DFT results

LiNiF4 (P21/c) by r2SCAN+U => magnetic moment 0.2 μB per atom
C12H40As2Mn3N8S8 (P-1) by r2SCAN+rVV10 => magnetic moment 0.0 μB per atom
Fe5Ga2Si (I4/mmm) by r2SCAN => magnetic moment 0.0 μB per atom
YNi3Ge2 (C2/m) by r2SCAN => magnetic moment 0.1 μB per atom
Rb2Np3ZrO12 (R-3m) by r2SCAN+U => magnetic moment 0.0 μB per atom
TiVAl2 (I4/mmm) by r2SCAN => magnetic moment 0.1 μB per atom
Tl3U3TiS8 (R-3m) by r2SCAN+rVV10 => magnetic moment 0.6 μB per atom
La5Ge2P2 (Cmce) by r2SCAN+rVV10 => magnetic moment 0.0 μB per atom
Rb4TlZn3F12 (Im-3m) by r2SCAN => magnetic moment 0.0 μB per atom
Na2Sc2TcO6 (C2/m) by r2SCAN => magnetic moment 0.0 μB per atom
Sr7LaFe8O24 (Pm-3m) by r2SCAN+U => magnetic moment 0.8 μB per atom
Zr6Co2Pd (Immm) by r2SCAN => magnetic moment 0.0 μB per atom
Ca4MgRu (C2/c) by r2SCAN => magnetic moment 0.0 μB per atom
La2NiRh4Sb3 (P-4m2) by r2SCAN => magnetic moment 0.1 μB per atom
K3Pb2US6 (C2/m) by r2SCAN+rVV10 => magnetic moment 0.1 μB per atom
Ra2PuN3 (Cmcm) by r2SCAN => magnetic moment 0.0 μB per atom
Li2PdNpO6 (R3) by r2SCAN => magnetic moment 0.1 μB per atom
Hf5Al3 (P63/mcm) by r2SCAN => magnetic moment 0.1 μB per atom
OsSe2Cl12 (Fdd2) by r2SCAN+rVV10 => magnetic moment 0.0 μB per atom
Ba2PaNpO6 (Fm-3m) by r2SCAN => magnetic moment 0.4 μB per atom
Tl3NpS3 (P21/m) by r2SCAN+rVV10 => magnetic moment 0.0 μB per atom
Fe2AuO (Ima2) by r2SCAN => magnetic moment 1.7 μB per atom
K2CaNiF6 (Fm-3m) by r2SCAN+U => magnetic moment 0.0 μB per atom
AgZn(SeO4)2 (C2/m) by r2SCAN => magnetic moment 0.0 μB per atom
MnCoB2 (Pmc21) by r2SCAN => magnetic moment 0.6 μB per atom; vs experiment: Co0.5Mn0.5B (alloy, Pnma): saturation moment per atom 0.4245 μB (VSM)
Sr2MnGaTe5 (Cmc21) by r2SCAN+rVV10 => magnetic moment 0.4 μB per atom
Ba4YbRu3O12 (Cm) by r2SCAN => magnetic moment 0.0 μB per atom
Ca2MgNi16 (R3m) by r2SCAN => magnetic moment 0.5 μB per atom
Cr4OF11 (P1) by r2SCAN+U => magnetic moment 0.7 μB per atom
UCoAl (P-62m) by r2SCAN => magnetic moment 0.6 μB per atom
Cs4CrS4 (P42/nmc) by r2SCAN+rVV10 => magnetic moment 0.0 μB per atom
CaCuO2 (Cmcm) by r2SCAN+U => magnetic moment 0.0 μB per atom